First-principles data

Formula; Symmetry; Case; Theory; Remark; Result; observed
SiO2 (silica); I4_1/amd; -; PBE+D3; -; mean atomic volume 9 Å3/atom; SiO2 (P3121): volume = 12.58 Å³/atom (diffraction)
K2SbNbO6; Fm-3m; -; SevenNet-l3i5 (machine-learned potential); -; lowest zone-center optical phonon frequency (negative if imaginary) 130.6 cm⁻¹; -
Mg2LaCo9; R-3m; -; PET-OMat-S (machine-learned potential); -; mean atomic volume 14 Å3/atom; -
Al2PCl2Br; P2/m; [001]–[010] shear strain: +4.5%; PBE+D3(BJ); without LO-TO splitting; top zone-centre optical mode 540 cm⁻¹; -
SnCdO2; Aem2; -; GLLB-SC; -; harmonic average of the effective mass of holes over crystal directions 1.079 m0; -
epsilon-bismuth oxide; Pccn; +1% (100) biaxial strain, out-of-plane dimension fixed; HSE06@PBE; -; computed minimum direct band gap 3.382 eV; unstrained Bi2O3 (β, tetragonal, P-421c): band gap = 2.58 eV
WS2 (tungsten disulfide); -; 2D sheet, +1% uniaxial strain along the shortest lattice vector, other dimensions fixed; MACE-MPA-0 (machine-learned potential); -; "total energy per atom referenced to zero strain 1.294 meV per atom; uniaxial stress as force per unit width (positive for tension) 1.395 N/m"; -
Li2MgPb; P6_3/mmc; -; PW91; -; K0 27 GPa; -
Pd (palladium); -; -; EAM (force field); -; "shear modulus (VRH average) 37.98 GPa; Young's modulus (Voigt–Reuss–Hill average) 107.0 GPa; total energy relative to the hexagonal close-packed (A3) phase -3.02 meV per atom; Poisson's ratio νH in the Hill approximation 0.409; longitudinal sound speed in the polycrystalline material 4.534 km s⁻¹; shear sound speed (polycrystalline) 1.778 km s⁻¹"; shear modulus = 44 GPa (ultrasonic pulse-echo overlap), Young's modulus = 123 GPa (polycrystal, 293 K), Poisson's ratio = 0.39 (polycrystal, 295 K), longitudinal speed of sound = 4.68 km/s, transverse speed of sound = 1900 m/s, or 1.9 km/s (fcc)
SrBaZr2O6; P4/mmm; -; WC; -; mean atomic volume 14 Å3/atom; -
Ga3AlAs2Sb2; Cm; -; HSE06 hybrid DFT; -; computed minimum direct band gap 1.000 eV; -
InGa2P3; Imm2; at 1 gigapascals; DFT (PBEsol); -; "harmonic average of the effective mass of holes over crystal directions 0.191 m0; shear modulus (VRH average) 44.72 GPa; Young's modulus (Voigt–Reuss–Hill average) 113.6 GPa; Poisson's ratio νH in the Hill approximation 0.270; longitudinal sound speed in the polycrystalline material 5.634 km s⁻¹"; -
CaPd2Ge2; I4/mmm; +3% (001) biaxial strain; r2SCAN meta-GGA; -; out-of-plane strain normal to (001) -3.468 %; -
CoNi2Cu; P2/m; -; DFT-LDA; -; mean atomic volume 10 Å3/atom; -
AlIn3As4; P-43m; [110]–[001] shear strain: +3%; DFT (PBE); -; "total energy per atom referenced to zero strain 2.676 meV per atom; τ_shear 1.051 GPa"; -
alpha-germanium nitride; -; -0.8% (0001) biaxial strain; DFT (PBEsol); -; "lowest zone-center optical phonon frequency (negative if imaginary) 110.4 cm⁻¹; direction-averaged optical dielectric constant 5.154; n∞ (orientational average) 2.270; Δn (ne − no) 0.006"; unstrained Ge3N4 (Fd-3m): refractive index = 2.4 (Brillouin scattering combined with laser ultrasonics)
HfZrNi6; P-6m2; ε_[11-20] = +1%, uniaxial; DFT (PBE); doubtful; average Poisson strain -0.294 %; -
La2ScTiO6; P4/mmm; -; RPBE; doubtful; net magnetization 0.1 μ_B/atom; -
FeNiB2; P2/c; -; MS2; -; net magnetization 0.1 μ_B/atom; -
Ti2NbVN4; Pmmm; -2% (001) biaxial strain; r2SCAN meta-GGA; -; "longest N–X distance (X = first-shell neighbor) 2.180 angstrom; out-of-plane strain normal to (001) 1.621 %"; -
CsAlO2 (cesium aluminate); Fd-3m; -; DFT (PBEsol); -; K0 98 GPa; -
SnO (tin monoxide); -; 2D sheet; r2SCAN meta-GGA; -; ionization potential (IP) 5.7 eV; -
V2WTiO8; Pm; -; SevenNet-l3i5 (machine-learned potential); -; mean atomic volume 11 Å3/atom; -
Si3C2Ge; Cm; -; vdW-DF-cx; -; computed bandgap energy 0.0 eV; -
Ti3GeO8; Cm; +3% biaxial strain in the (100) plane, other dimensions held; revPBE; doubtful; harmonic average of the effective mass of holes over crystal directions 2.033 m0; -
Co2NiSi6; Fmmm; -; DFT (PBE); -; average DOS within approximately ±0.4 eV of the Fermi level 0.275 states/eV per atom; -
BN; P-6m2; at 0.5 GPa; GFN1-xTB (tight binding); without LO-TO splitting; top zone-centre optical mode 1258 cm⁻¹; BN (hexagonal, AA' stacking, P63/mmc) at ambient pressure: highest zone-centre phonon = 1366 cm⁻¹ (Raman spectroscopy)
TaWO4; Cmmm; -; DFT (PBEsol); -; average DOS within approximately ±0.2 eV of the Fermi level 0.509 states/eV per atom; -
NaLaIrO4; I4mm; -; SevenNet-l3i5 (machine-learned potential); -; "shear modulus (VRH average) 41.23 GPa; Young's modulus (Voigt–Reuss–Hill average) 111.7 GPa; elastic stiffness c11 241.1 GPa; elastic stiffness c12 57.47 GPa; elastic stiffness c13 82.09 GPa; elastic stiffness c33 228.7 GPa"; -
Na6Cl5I; Cmmm; +1.5% (001) biaxial strain; DFT (PBEsol); -; computed minimum direct band gap 4.390 eV; -
Al2PAs; P3m1; -; r2SCAN+rVV10; -; harmonic average of the effective mass of holes over crystal directions 0.354 m0; -
In4Ga4As7Sb; Amm2; ε_[100] = -0.8%, uniaxial; PET-OMat-S (machine-learned potential); -; mean atomic volume 27 Å3/atom; -